When In3PAs2 (space group P3m1) is calculated with PET-MAD-S 1.6 (machine-learned potential), the V/N is 27.5 Å^3/atom.
In the lab, Ba2MgB6O12 (R-3) at ambient pressure shows a = 7.094, c = 16.721 Å (293 K, diffraction). When Ba2MgB6O12 (space group R-3) (at 3 GPa) is calculated with GGA-PBE, the length of lattice vector a is 7.081 Å, the lattice parameter c is 16.59 Å, the ρ_calc is 3.842 g/cm3, the mean NN distance is 1.524 Å, the min. O–1NN distance is 1.327 Å and the longest O–X distance (X = first-shell neighbor) is 1.416 Å.
We ran DFT-LDA on ordered Sc0.8Ga0.2N (space group R-3m) and found that its V/N is 10.6 Å^3/atom.
We ran GGA-PBE on the yttrium lutetium aluminum oxide YLuAl2O6 (space group P-3m1) and found that its V/N is 11.8 Å^3/atom.